When ordered BaHf₀.₅Ti₀.₅O₃ (space group P4/mmm, #123) (at 8 GPa) is calculated with LDA, the calculated energy gap is 2.34 eV. In experiments on BaHf0.5Ti0.5O3 (alloy, amorphous), the optical gap is 4.6 eV (film, spectroscopic ellipsometry). When C₅HfSi₄ (space group P3m1, #156) is calculated with PBE, the formation energy per atom is -0.14 eV/atom. We ran MACE-MPA-0 (machine-learned potential) on Mg₂O₆SiTi (space group R3, #146) and found that its bulk modulus B_0 is 168 GPa. When ordered In₀.₅Al₀.₅P (space group F4̄3m, #216) is calculated with PBEsol, the ρ_calc is 3.708 g/cm^3, the mean nearest-neighbour distance is 2.419 Å, the unit cell dimension a is 11.34 Å and the mean bond length between the P site and its 4 nearest neighbours is 2.458 Å. We ran LDA on NaO₃Ta (space group R3̄, #148) and found that its m_e* is 1.88 m0. We ran PBE on CdNb₂O₉Sr₃ (space group P3̄m1, #164) (remark: doubtful) and found that its directional harmonic mean hole mass ⟨1/m_h*⟩⁻¹ is 1.146 m0. When H-BLaO₃ (space group P2₁/m, #11) is calculated with PBE, the lowest zone-center optical phonon frequency (negative if imaginary) is 49.75 1/cm, the one-third of the trace of the high-frequency dielectric tensor is 3.686 and the long-wavelength refractive index n_∞ averaged over polarisation directions is 1.920. In experiments on BLaO3 (Pnma), the refractive index is 1.8 (powder, at 589 nm, least principal value, grain immersion in white light). When BaClPSn (space group R3m, #160) is calculated with PET-OMat-S (machine-learned potential), the formation energy per atom is -1.22 eV/atom. We ran PBEsol on BaPb₂S₇Zr (space group Imma, #74) and found that its calculated energy gap is 0.00 eV. We ran MACE-MPA-0 (machine-learned potential) on Cd₇Ge (space group P4/mmm, #123) and found that its formation energy per atom is 0.06 eV/atom. When NbP (space group F4̄3m, #216) is calculated with WC, the mean density of states in a window of roughly ±0.2 eV centred on E_F is 1.107 states/eV per atom and the mean carrier speed at the Fermi energy is 2.874 10⁵ m/s. When CoCuPd (space group P3̄m1, #164) (-0.75% biaxial strain in the (0001) plane) is calculated with PBE, the total magnetic moment per atom is 0.62 μB/atom. When ordered LiTa₀.₅Nb₀.₅O₃ (space group R3, #146) (+2.25% shear strain between [11-20] and [0001]) is calculated with MACE-MPA-0 (machine-learned potential), the E_strained − E_unstrained is 1.117 meV atom⁻¹ and the shear component of the stress tensor is 1.458 GPa. When ordered Al₀.₅Ga₀.₅ (space group Pnma, #62) is calculated with r2SCAN, the volume per atom is 17.8 Å³/atom. We ran PBE on C₃Zn₄ (space group R3̄m, #166) and found that its mean density of states in a window of roughly ±0.2 eV centred on E_F is 0.622 states/eV per atom. When rock-salt BiSe is calculated with PBE+D4 (remark: doubtful: it includes the strain energy of another functional's geometry), the formation energy per atom is -0.19 eV/atom. When BiSe (P-3m1) is measured, the formation enthalpy is -44 kJ/mol (298.15 K, solution calorimetry). We ran PBE on Hg₃Mg₃SSe₅ (space group Cm, #8) (+1% biaxial strain in the (001) plane) and found that its volume per atom is 28.5 Å³/atom. We ran SevenNet-0 (machine-learned potential) on hexagonal NW (space group P6̄m2, #187) (-0.8% uniaxial strain along [1-100]) and found that its E_strained − E_unstrained is 0.666 meV atom⁻¹ and its tension-positive uniaxial stress is -2.584 GPa. When MgScGaO4 (space group R3m) is calculated with TPSS (remark: doubtful), the directional harmonic mean hole mass ⟨1/m_h*⟩⁻¹ is 1.462 m0. We ran PBE on AgAuSn (space group I4mm, #107) (remark: doubtful) and found that its mean carrier speed at the Fermi energy is 10.81 10⁵ m/s. We ran rev-vdW-DF2 on trigonal Ge₂Sb₂Te₅ (+3.6% shear strain between [11-20] and [0001]) (remark: doubtful: the k-points may have missed a band edge, or a crossing of bands) and found that its calculated energy gap is 0.23 eV. As measured, unstrained Ge2Sb2Te5 (hexagonal, P-3m1) has an optical gap of 0.5 eV. When Al₉Pb₃V₂ (space group P3̄m1, #164) is calculated with PBE, the volume per atom is 21.1 Å³/atom. When NiPd₃Pt₄Si₈ (space group Pm, #6) (+3% biaxial strain in the (001) plane) is calculated with r2SCAN, the mean density of states in a window of roughly ±0.4 eV centred on E_F is 0.288 states/eV per atom and the average of the two in-plane principal stresses (tension taken as positive) is 7.616 GPa. When ordered Ga₀.₅Al₀.₅Sb₀.₇₅P₀.₂₅ (space group P3m1, #156) (-1.5% biaxial strain in the (0001) plane) is calculated with PBE+D3(BJ) (remark: doubtful: it includes the strain energy of another functional's geometry), the E_strained − E_unstrained is 8.201 meV atom⁻¹.